- Ba1 Mg1 Zn1 (No. 129), lattice fixed to that of BaMgAu: r²SCAN+rVV10 calculated band gap 0.00 eV
- Hf1 N4 Nb2 V1 (No. 156): DFT-PBEsol (remark: without LO-TO splitting) maximum zone-center phonon frequency (no LO-TO splitting) 673 cm-1
- B5 N2 P2 Sb1 (No. 160): N12 (remark: doubtful: it relaxed to a cell whose proportions differ from the given one's by over 8%) formation energy 0.14 eV per atom
- Hf1 K2 O6 W1 (No. 225): DFT-r2SCAN (remark: doubtful) electron effective mass m* 0.50 mₑ
- Ba1 Bi1 Cl1 O2 (No. 107): WC calculated minimum vertical band gap 1.995 eV [lab value: Ba1 Bi1 Cl1 O2 (Cmcm): band gap 3.71 eV (powder, UV-vis diffuse reflectance)]
- Al1 Ga1 Hg1 Se3 Te1 (No. 1): DFT-r2SCAN relative permittivity ε_r (electronic contribution, averaged over directions) 7.365, polarization-averaged long-wavelength refractive index 2.714
- VMn2 (I4/mmm): DFT (LDA) atomic volume 10.8 Å^3/atom
- C4 Hf2 Ta1 V1 (No. 139): PET-OMat-S (machine-learned potential) B_0 252 GPa
- B4 magnesium selenide, biaxially strained by -2.4% in the (10-10) plane: DFT-r2SCAN energy difference ΔE with respect to the unstrained lattice 6.915 meV atom⁻¹, average in-plane stress (σ_xx + σ_yy)/2 (tensile > 0) -1.736 GPa
- Br1 Cl3 Cs2 Sn1 (No. 107): SevenNet-0 (machine-learned potential) second-order elastic constant C44 0.77 GPa, Poisson's ratio (Voigt–Reuss–Hill average) 0.385
- Sc2CoPd (P4/mmm): MACE-MPA-0 (machine-learned potential) atomic volume 16.5 Å^3/atom
- Ac1 Li2 Na1 P2 (No. 164): MACE-MPA-0 (machine-learned potential) formation energy -0.91 eV per atom
- Mg1 Mo1 N2 (No. 194), biaxially strained by -1.5% in the (10-10) plane: DFT-HSE06 calculated band gap 1.23 eV
- Al4 Ga1 N5 (No. 44): PET-OMAD-S (machine-learned potential) B_0 192 GPa
- Cs4 Cu1 O2 Rb1 Te1 (No. 123), lattice fixed to that of Cs4RbCuO2Se: DFT-PBEsol calculated band gap 0.79 eV
- Ag1 C2 K1 (No. 123), biaxially strained by -2.25% in the (110) plane: DFT-r2SCAN energy difference ΔE with respect to the unstrained lattice 13.92 meV atom⁻¹, average in-plane stress (σ_xx + σ_yy)/2 (tensile > 0) -4.413 GPa